Calculated properties

With HSE06 hybrid DFT, we obtain for Bi_Cd (site 1 of 2) in monoclinic CdHg2Te3 (space group Pm, monoclinic) (1 in 4) a calculated maximum gap around the Fermi energy of 0.340 eV and a calculated electronic gap between occupied and empty levels of 0.000 eV. Calculations on P_O (5-fold site) in monoclinic LaO2 (space group C2/m, monoclinic) (1 in 36) with mTASK yield a calculated maximum gap around the Fermi energy of 2.388 eV and a calculated electronic gap between occupied and empty levels of 1.220 eV. Calculations on wurtz-kesterite Li2CoSnS4 with HSE12s yield a calculated maximum gap around the Fermi energy of 3.405 eV, a calculated electronic gap between occupied and empty levels of 3.405 eV and a max. atomic spin moment ms of 2.705 Bohr magnetons. Experimentally, Li2CoSnS4 (Pc) has a band gap of 2.42 eV (monoclinic). With PBE0-1/3, we obtain for Ge_Br× (5-fold site) in monoclinic Ba4GeBr4 (space group C2/m, monoclinic) (27-atom cell) (remark: doubtful) a calculated maximum gap around the Fermi energy of 1.534 eV, a calculated electronic gap between occupied and empty levels of 1.534 eV and a total magnetic moment per cell of 3 Bohr magnetons. With HSE06 hybrid DFT, we obtain for Hf_Ti (site 2 of 2) in Th2S3-type Ti2O3 (1 in 16) a calculated maximum gap around the Fermi energy of 0.701 eV and a calculated electronic gap between occupied and empty levels of 0.701 eV. In experiments on undoped Ti2O3 (corundum, R-3c), the band gap is 0.2 eV (298 K). Calculations on v_Li× in tetragonal LiCuAl2Se4 (space group I-42m, tetragonal) (32-atom cell) with WC yield a calculated maximum gap around the Fermi energy of 1.506 eV and a calculated electronic gap between occupied and empty levels of 0.000 eV. With HSE06+D3(BJ), we obtain for Sb_Te in trigonal YSiTe3 (space group P-31m, trigonal) (1 in 18) (remark: doubtful) a calculated maximum gap around the Fermi energy of 0.643 eV. With MS2, we obtain for Ir_Ge in wurtzite-derived MgGeN2 (1 in 8) a calculated maximum gap around the Fermi energy of 0.825 eV and a calculated electronic gap between occupied and empty levels of 0.468 eV. In the lab, MgGeN2 (Pna21) shows a band gap of 4.28 eV (film, optical transmittance).